Calculations on vacancy-ordered double perovskite PtCs₂Cl₆ (+0.5% uniaxial strain along [111]) with DFT (PBEsol) yield a static relative permittivity of 5.6.
Calculations on MgO2 [Pa-3] with DFT-LDA yield a static relative permittivity of 6.2.
Measurements on CdF2 (fluorite, Fm-3m) find a static permittivity of 8.33 (298 K). With DFT (PBE), we obtain for CdF2 [Pnma] a static relative permittivity of 12.1.
With DFT (PBEsol), we obtain for YSc2In2N5 [Imm2] (remark: doubtful) a static relative permittivity of 52.2.
Experimentally, Nb2O5 (amorphous) has a static permittivity of 41.4 (ac value). Calculations on Nb₂O₅ [Pbam] with r2SCAN meta-GGA yield a static relative permittivity of 19.5.
With DFT-LDA, we obtain for SnHfO₄ [Cmmm] (on the lattice of HfGeO4) a static relative permittivity of 15.9.
Experimentally, WCa3O6 (P21/c) at ambient pressure has a static permittivity of 15.3 (polycrystal, microwave dielectric measurement). Calculations on WCa₃O₆ [R3̄] (at 16 GPa) with DFT (PBEsol) yield a static relative permittivity of 11.5.
With DFT (PBEsol), we obtain for LiNO₃ [R3̄c] (+1.5% uniaxial strain along [11-20]) a static relative permittivity of 7.2.
Calculations on CaBe2CS [P3m1] (+3.6% biaxial strain in the (0001) plane, other dimensions held) with DFT (PBE) yield a static relative permittivity of 16.7.
Calculations on cristobalite-type BAsO4 [I-4] (-0.75% biaxial strain in the (110) plane) with DFT (PBEsol) yield a static relative permittivity of 5.8.
Calculations on PbSiC₂ [P3m1] with r2SCAN meta-GGA (remark: doubtful) yield a static relative permittivity of 14.2.
When Ti0.5Si0.5O2 (alloy) is measured, the static permittivity is 23 (sol-gel film calcined at 600 C, 0.5 kHz to 13 MHz, approximate). With DFT (PBEsol), we obtain for TiSiO4 [Cmmm] (remark: doubtful) a static relative permittivity of 105.1.
As measured, unstrained AlCuSe2 (I-42d) has a static permittivity of 8.28 (in the basal plane, polarised infrared reflectivity). With DFT (PBEsol), we obtain for chalcopyrite AlCuSe₂ [I4̄2d] (-1.5% biaxial strain in the (001) plane) (remark: doubtful) a static relative permittivity of 10.1.
Experimentally, SnO2 (P42/mnm) has a static permittivity of 12.6. With DFT (PBE), we obtain for anatase-type SnO₂ a static relative permittivity of 10.0.
In the lab, MgF2 (P42/mnm) shows a static permittivity of 5 (bulk value). With DFT-LDA, we obtain for MgF2 [Pa-3] a static relative permittivity of 9.5.
Calculations on ordered Ga₀.₅Al₀.₅N [C2/m] (on the lattice of ScAlN2) with DFT (PBEsol) yield a static relative permittivity of 83.1.
With DFT (PBEsol), we obtain for Hf₂ZrO₆ [C222] a static relative permittivity of 4.7.
With DFT (PBEsol), we obtain for Bi₂SrO₆ [P3̄1m] (+3% uniaxial strain along [0001], other dimensions held) a static relative permittivity of 12.0.
Experimentally, SnSe2 (P-3m1) has a static permittivity of 23.2 (in the basal plane, infrared reflectivity). Calculations on 1T-SnSe₂ [P3̄m1] with PBE+D3(BJ) (remark: doubtful) yield a static relative permittivity of 22.1.
With DFT (PBEsol), we obtain for SnZrBa₂O₆ [P4/mmm] (+1.5% biaxial strain in the (100) plane) a static relative permittivity of 38.0.
With DFT (PBEsol), we obtain for AlGa₂ScO₆ [R3] (-1.5% biaxial strain in the (0001) plane) a static relative permittivity of 14.5.
With DFT (PBE), we obtain for ordered Hf₀.₅Ti₀.₅SiO₄ [I4̄m2] (on the lattice of HfZrSi2O8) a static relative permittivity of 25.8.
Measurements on NbScBa2O6 (phase not stated) find a static permittivity of 35.7 (ceramic, microwave). With DFT (PBE), we obtain for double perovskite NbScBa₂O₆ a static relative permittivity of 64.8.
Calculations on MgK₂H₄ [I4/mmm] (+3.6% biaxial strain in the (001) plane) with DFT (PBEsol) yield a static relative permittivity of 9.1.